Computed values

We ran PBEsol on LaIr2Si2 (P4/nmm) (-1% uniaxial strain along [001]) (remark: doubtful) and found that its mean density of states in a window of roughly ±0.2 eV centred on E$_{F}$ is 0.584 states/eV per atom.
When SbB3N4 (Pmm2) is calculated with r2SCAN+D3(BJ), the mean density of states in a window of roughly ±0.2 eV centred on E$_{F}$ is 0.207 states/eV per atom.
When trigonal C1 Ca2 O1 Sr1 (No. 156) is calculated with PBEsol, the mean density of states in a window of roughly ±0.2 eV centred on E$_{F}$ is 0.925 states/eV per atom.
When rhombohedral C1 Cr1 Hf4 N4 (No. 160) (constrained to the Hf$_{4}$TiCN$_{4}$ lattice) is calculated with PBEsol, the mean density of states in a window of roughly ±0.2 eV centred on E$_{F}$ is 0.263 states/eV per atom, the spin polarization ratio near the Fermi energy is -10.84 % and the largest on-site spin moment is 2.227 Bohr magnetons.
We ran revPBE on cubic Laves phase CaAl$_{2}$ and found that its mean density of states in a window of roughly ±0.2 eV centred on E$_{F}$ is 0.455 states/eV per atom.
When TiNbAl6 (C2/m) is calculated with WC, the mean density of states in a window of roughly ±0.2 eV centred on E$_{F}$ is 0.320 states/eV per atom.
When monoclinic Ag5 Li1 Sn2 (No. 6) is calculated with PBEsol, the mean density of states in a window of roughly ±0.2 eV centred on E$_{F}$ is 0.259 states/eV per atom.
When PdPt5Ge3 (Amm2) (at 12 GPa) is calculated with PBE, the mean density of states in a window of roughly ±0.2 eV centred on E$_{F}$ is 0.212 states/eV per atom.
We ran PBEsol on tetragonal Mn3 N1 Ni1 (No. 123) (under uniaxial strain of -0.5% in the [110] direction) and found that its mean density of states in a window of roughly ±0.2 eV centred on E$_{F}$ is 0.942 states/eV per atom, its spin polarization ratio near the Fermi energy is 48.18 %, its largest on-site spin moment is 2.725 Bohr magnetons and its E$_{strained}$ − E$_{unstrained}$ is 0.323 meV/atom.
When hexagonal Hf1 N2 V1 (No. 187) (constrained to the HfNbN$_{2}$ lattice) is calculated with SCAN, the mean density of states in a window of roughly ±0.2 eV centred on E$_{F}$ is 0.459 states/eV per atom and the mean magnitude of the group velocity on the Fermi surface is 3.070 10⁵ m/s.
We ran PBE on α-Sn and found that its mean density of states in a window of roughly ±0.2 eV centred on E$_{F}$ is 0.089 states/eV per atom, its isotropic shear modulus μ (Hill approximation) is 20.33 GPa, its modulus of elasticity (Hill average) is 51.24 GPa, its elastic constant C$_{11}$ is 54.65 GPa, its elastic constant C$_{12}$ is 26.15 GPa and its elastic constant C$_{44}$ is 25.79 GPa. Experimentally, Sn (Fd-3m) has a C11 of 69 GPa (gray tin, 300 K), a C12 of 33 GPa (inelastic neutron scattering data) and a C44 of 32 GPa (inelastic neutron scattering data). Experimentally, Sn (body-centred tetragonal, I41/amd) has a Young's modulus of 55 GPa. Experimentally, Sn (tetragonal, I41/amd) has a shear modulus of 18.4 GPa.
We ran PBE on hexagonal Fe6 Ga1 Sn1 (No. 187) (nonmagnetic calculation) and found that its mean density of states in a window of roughly ±0.2 eV centred on E$_{F}$ is 2.543 states/eV per atom.